| crystal | symmetry | system | functional | remark | result | observed |
|---|---|---|---|---|---|---|
| Ca6AuAl | C2/m | - | PET-OMAD-S (machine-learned potential) | without LO-TO splitting | highest zone-center phonon 239 cm-1 | - |
| alpha-quartz silica | - | (0001) in-plane biaxial strain of -1.5% | GGA-PBEsol | - | lattice constant a 4.884 Å; lattice constant c 5.468 Å; density 2.650 g/cm³; mean distance to the nearest neighbour 1.620 Å; shortest distance from O to its first shell of neighbours 1.620 Å; longest distance from O to its first shell of neighbours 1.625 Å | unstrained SiO2 (α quartz, P3121): a = 4.9, c = 5.39 Å (298 K); unstrained SiO2 (β-quartz (low-temperature, trigonal), P3121): density = 2.65 g/cm³ (298 K) |
| MoHfN$_2$ | P$\bar{6}$m2 | - | PET-OMat-S (machine-learned potential) | - | volume 10.9 Å³/atom | - |
| LuNi$_2$B$_2$C (lutetium nickel borocarbide) | I4/mmm | (110) in-plane biaxial strain of +3.6% | PET-OMAD-S (machine-learned potential) | - | volume 10.8 Å³/atom | - |
| CdBr$_2$ (cadmium bromide) | - | 2D sheet | HSE06@PBE | - | computed band gap 4.29 eV | - |
| zinc blende ZnSe | F$\bar{4}$3m | (111) in-plane biaxial strain of +3% | GGA-PBE | - | energy relative to the unstrained cell 14.21 meV/atom; mean in-plane stress, positive in tension 3.188 GPa | - |
| BiTlI$_4$ | Cmmm | - | GGA-PBE | doubtful: it includes the strain energy of another functional's geometry | formation energy -0.62 eV/atom | - |
| MgPbS$_2$ | P$\bar{6}$m2 | - | rVV10 | - | density 4.109 g/cm³; mean distance to the nearest neighbour 2.556 Å; lattice constant a 4.103 Å; lattice constant c 16.39 Å; mean distance from the Mg site to its 3 nearest neighbours 2.384 Å | - |
| Ga$_2$Mo$_2$HfSc | Amm2 | +3% [010] uniaxial strain | GGA-PBEsol | doubtful: the average over energy may be far from the value at the Fermi level itself, and can even change the other way | density of states within about 0.4 eV of the Fermi level 0.723 states/eV per atom | - |
| In$_3$Lu | Pm$\bar{3}$m | - | GGA-PBE | - | density 8.792 g/cm³; mean distance to the nearest neighbour 3.261 Å; lattice constant a 4.612 Å; mean distance from the In site to its 12 nearest neighbours 3.261 Å | a = 4.553 Å (diffraction) |
| AgO$_4$I | I$\bar{4}$2m | (001) in-plane biaxial strain of -0.5% | PBE+D3(BJ) | without LO-TO splitting | highest zone-center phonon 764 cm-1 | - |
| In$_8$IrLa$_2$ | P4/mmm | - | vdW-DF-cx | - | computed band gap 0.00 eV | - |